{"compound": "BiSbSeTe2", "system": "V(Se)^{×} center (next to 1 Bi and 2 Sb) in a sheet, 20 atoms/cell", "method": "PBE", "remark": "doubtful", "CBM depth below vacuum [eV]": 4.6}
{"compound": "MgO", "space_group": "Fm-3m", "system": "(110) surface, thickness t = 7.5 Å", "method": "PBE", "CBM depth below vacuum [eV]": 2.7, "expt.": "MgO (Fm-3m): electron affinity = 1 eV"}
{"compound": "MnBiSbTe4", "space_group": "R3m", "system": "free-standing 2D crystal, number of layers: 1", "method": "PBE+D3(BJ)", "CBM depth below vacuum [eV]": 4.0}
{"compound": "In3GaP4", "space_group": "Cm", "system": "(010) surface, 10.2 Å film", "method": "HSE06", "CBM depth below vacuum [eV]": 3.9}
{"compound": "CdHgSTe", "space_group": "P3m1", "system": "(11-20) surface, thickness t = 8.7 Å", "method": "HSE06", "CBM depth below vacuum [eV]": 4.1}
{"compound": "wolframite-type InVO4", "space_group": "P2/c", "system": "(010) surface, 11.5 Å film", "method": "PBE", "CBM depth below vacuum [eV]": 5.3}
{"compound": "rock-salt NaBr", "space_group": "Fm-3m", "system": "(110) surface, 8.5 Å film", "method": "PBE+D4", "CBM depth below vacuum [eV]": 2.3, "expt.": "NaBr (Fm-3m): electron affinity = 0.4 eV (experimental parameter quoted from the review by Poole et al.)"}
{"compound": "Lu2Si2O7", "space_group": "C2/m", "system": "(110) surface, 15.9 Å film", "method": "r2SCAN", "CBM depth below vacuum [eV]": 2.2}
{"compound": "Sb2Se2Te", "space_group": "R3m", "system": "sheet, 2 layers", "method": "HSE03", "remark": "doubtful", "CBM depth below vacuum [eV]": 4.2}
{"compound": "MgZnSe2", "space_group": "R3m", "system": "(11-20) surface, thickness t = 6.1 Å", "method": "PBEsol", "CBM depth below vacuum [eV]": 3.6}
{"compound": "GaAlPSb", "space_group": "R3m", "system": "(11-20) surface, thickness t = 8.3 Å", "method": "LDA", "CBM depth below vacuum [eV]": 4.2}
{"compound": "BC8 Ge", "system": "(110) surface, 7.4 Å film with H-terminated surfaces", "method": "PW91", "CBM depth below vacuum [eV]": 4.1}
{"compound": "2H-AgCoO2", "space_group": "P63/mmc", "system": "(11-20) surface, thickness t = 4.3 Å", "method": "HSEsol", "CBM depth below vacuum [eV]": 4.3}
{"compound": "Y2CH2", "space_group": "P-3m1", "system": "(11-20) surface, thickness t = 7.3 Å", "method": "PBEsol", "CBM depth below vacuum [eV]": 2.4}
{"compound": "LuF3", "space_group": "P-3m1", "system": "(10-10) surface, thickness t = 9.9 Å", "method": "PBEsol", "CBM depth below vacuum [eV]": 2.1}
{"compound": "Janus PtSSe", "space_group": "P3m1", "system": "free-standing 2D crystal, 3-layer-thick film", "method": "vdW-DF-C09", "remark": "doubtful", "CBM depth below vacuum [eV]": 4.5}
{"compound": "In3Ga5Se8", "space_group": "Cm", "system": "sheet, 1 layer", "method": "PBE0@PBE", "CBM depth below vacuum [eV]": 3.4}
{"compound": "Si2GeSn", "space_group": "R3m", "system": "(11-20) surface, 6.2 Å film with H-terminated surfaces", "method": "PBEsol", "CBM depth below vacuum [eV]": 3.4}
{"compound": "Al2SeS", "space_group": "Pmn21", "system": "(100) surface, thickness t = 7.5 Å", "method": "LDA", "CBM depth below vacuum [eV]": 4.6}
{"compound": "In2SeS", "space_group": "P3m1", "system": "free-standing 2D crystal, 2-layer-thick film", "method": "PBEsol+D3(BJ)", "CBM depth below vacuum [eV]": 4.7}
{"compound": "GeSiO4", "space_group": "I41md", "system": "(110) surface, thickness t = 6.5 Å", "method": "HSE06@PBE", "CBM depth below vacuum [eV]": 5.0}
{"compound": "GeBi2Te4", "space_group": "R3m", "system": "free-standing 2D crystal, number of layers: 1", "method": "HSE06", "remark": "doubtful", "CBM depth below vacuum [eV]": 4.2}
{"compound": "ZrSnS4", "space_group": "C2/m", "system": "sheet, 3 layers", "method": "r2SCAN+rVV10", "CBM depth below vacuum [eV]": 6.3}
{"compound": "Sn3S4Se2", "space_group": "C2/m", "system": "free-standing 2D crystal, number of layers: 1", "method": "HSE06@PBE", "CBM depth below vacuum [eV]": 5.0}
{"compound": "ZnHgTi2O4Cl4", "system": "free-standing 2D crystal", "method": "PBE", "remark": "doubtful", "CBM depth below vacuum [eV]": 5.4}
{"compound": "wurtzite AlAs", "system": "(11-20) surface, thickness t = 4.0 Å", "method": "MS2", "CBM depth below vacuum [eV]": 3.6, "expt.": "AlAs (zincblende, F-43m): electron affinity = 3.51 eV (298 K)"}
{"compound": "Sn2Ge6S3Se5", "system": "free-standing 2D crystal", "method": "PBE", "CBM depth below vacuum [eV]": 3.7}
{"compound": "Rb2KCrF6", "space_group": "Fm-3m", "system": "(110) surface, thickness t = 6.3 Å", "method": "PW91", "CBM depth below vacuum [eV]": 1.6}
{"compound": "GaAlAs2", "space_group": "P3m1", "system": "(11-20) surface, 8.0 Å film", "method": "WC", "CBM depth below vacuum [eV]": 3.8}
{"compound": "SnGe2", "space_group": "Imm2", "system": "(010) surface, 12.8 Å film, hydrogen-capped", "method": "PBE+D3", "CBM depth below vacuum [eV]": 4.0}
{"compound": "CdO", "space_group": "P42/mnm", "system": "(001) surface, thickness t = 3.6 Å", "method": "PBEsol+D3", "CBM depth below vacuum [eV]": 4.4}
{"compound": "Sc3InAlN5", "space_group": "Imm2", "system": "(010) surface, 4.5 Å film", "method": "HSE06", "CBM depth below vacuum [eV]": 2.2}